Measurements on Bi2O3 (P21/c) find a volume of 16.51 Å³/atom (diffraction). Calculations on α-bismuth sesquioxide (space group P2<sub>1</sub>/c) with r2SCANh yield a volume per atom of 16.7 A^3/atom.
Measurements on PdS (P42/m) find a volume of 17.08 Å³/atom (diffraction). Calculations on vysotskite (palladium monosulfide) with vdW-DF2 yield a volume per atom of 19.5 A^3/atom.